DFT results

* zinc-blende gallium phosphide: HSE06+D3 Debye temperature 457 K [experiment: Debye temperature 445 K (cubic, 300 K)]
* rock-salt EuTe (Fm-3m): PBEsol elastic stiffness coefficient c33 109 GPa, elastic stiffness coefficient c44 15.9 GPa, elastic stiffness coefficient c66 15.9 GPa [experiment: C44 16.3 GPa (single crystal, 77.6 K, ultrasonic velocities)]
* L12 PtCu3: PBEsol formation enthalpy -0.13 eV per atom [experiment: formation enthalpy -43.2 kJ/mol, or -0.112 eV per atom]
* tetragonal potassium azide (I4/mcm, no. 140): BLYP (remark: of the electrons alone, at long wavelengths) index of refraction 1.55, Δn 0.217 [experiment: size of the birefringence 0.14 (at 589 nm, approximate value)]
* zinc-blende BP (F-43m), on the r2SCAN+rVV10 structure: r2SCAN (remark: of the electrons alone, at long wavelengths) index of refraction 2.96, Δn 0.000 [experiment: refractive index 3.34 (at 458 nm, 298 K, Brewster angle)]
* bixbyite yttrium oxide: r²SCAN+D3 unit-cell edge length a 10.583 angstrom [experiment: a = 10.604 Å (bixbyite)]
* orthorhombic heptachromium tricarbide: revPBE+D3 magnetic moment per atom 0.00 μB per atom
* orthorhombic CsB3O5 (cesium triborate) (P212121, no. 19), single point on the r2SCAN geometry: an optimally tuned hybrid with spin-orbit coupling computed lowest direct bandgap 9.38 eV [experiment: optical gap 7.42 eV (absorption edge)]
* ε-Cu3Sn (Cmcm): rev-vdW-DF2 mean atomic volume 14.4 A^3/atom [experiment: volume 14.29 Å³/atom (293 K, diffraction)]
* C15 ZrCr2 (Fd-3m): PBE magnetic moment per atom 0.00 μB per atom
* rhombohedral TlBiS2 (thallium bismuth sulfide) (R-3m, no. 166), geometry: r2SCAN-rVV10: G0W0 and the Wannier-Mott model, for the lowest exciton, which may be dark or indirect (remark: with the binding by the Wannier–Mott model) computed optical bandgap 0.92 eV [experiment: band gap 0.4 eV]
* Tl2O3 (Ia-3): LDA unit-cell edge length a 10.489 angstrom [experiment: a = 10.59 Å (D5_3 (bixbyite type), diffraction)]